DFT results

When ZnS (F-43m) is measured, the volume is 19.09 Å³/atom (diffraction). When zincblende zinc(II) sulfide is calculated with PBE+D4, the cell volume per atom is 20 Å³ per atom. When TaW2Mo [C2/m, no. 12] (ordered, space group C2/m, 44% unlike pairs) is calculated with DFT-r2SCAN, the a-axis lattice constant is 5.509 Å, the b lattice parameter is 9.054 Å, the c-axis lattice parameter is 2.778 Å, the ρ is 16.39 g cm⁻³ and the mean NN distance is 2.755 Å. In the lab, GaAs0.75Sb0.25 (alloy, F-43m) shows a band gap of 1.08 eV (film, 300 K, photoemission). We ran DFT-r2SCAN on Ga4SbAs3 [P-43m, no. 215] and found that its calculated direct band gap is 0.410 eV. When Ga3AlP3As [P3m1] is calculated with DFT-PBEsol (remark: doubtful), the static k value is 12. We ran DFT-PBE on Ca2Ag2CTe [P-6m2, no. 187] and found that its cell volume per atom is 23 Å³ per atom. We ran GFN1-xTB (tight binding) on ZrTi3O8 [P1, no. 1] (biaxial ε∥ = -0.5%, (001) plane) (remark: doubtful: it relaxed to a cell whose proportions differ from the given one's by over 8%) and found that its cell volume per atom is 11 Å³ per atom. When a sheet of In2ClBr (+1% biaxial strain in its plane) is calculated with WC, the calculated direct band gap is 2.444 eV. We ran DFT (LDA) on Nb2CoInS2 [Pm, no. 6] (biaxial ε∥ = +1.5%, (001) plane) and found that its DOS within ~0.2 eV of EF is 0.526 states/eV per atom. When Mg2Zn3O5 [Imm2, no. 44] (+3% biaxial (010) strain at constant perpendicular cell length) is calculated with DFT-r2SCAN, the mean NN distance is 2.005 Å, the minimum first-shell distance around Mg is 2.002 Å and the longest center-to-vertex distance in the Mg coordination polyhedron is 2.010 Å. We ran DFT-PBE on V2WC3 [I4/mmm, no. 139] and found that its DOS within ~0.2 eV of EF is 0.526 states/eV per atom. We ran DFT-r2SCAN on InAl2P3 [P3m1] (remark: without LO-TO splitting) and found that its highest optical phonon frequency at Γ is 444 cm⁻¹. We ran MACE-MPA-0 (machine-learned potential) on Ti2NbCN2 [P-3m1, no. 164] and found that its C44 is 204.8 GPa. When ScAl3O6 [Cm, no. 8] (biaxial ε∥ = +3.6%, (100) plane) is calculated with DFT-PBEsol, the calculated bandgap energy is 4.0 eV. We ran DFT (LDA) on Ag6AlSb [Pmm2, no. 25] and found that its cell volume per atom is 17 Å³ per atom. We ran DFT (LDA) on NbCr2Si6 [C222] (+1% biaxial strain in the (001) plane) and found that its calculated bandgap energy is 0.0 eV. When MgZn3O4 [P3m1, no. 156] (biaxial ε∥ = +1%, (0001) plane) is calculated with PET-MAD-S 1.6 (machine-learned potential), the cell volume per atom is 12 Å³ per atom.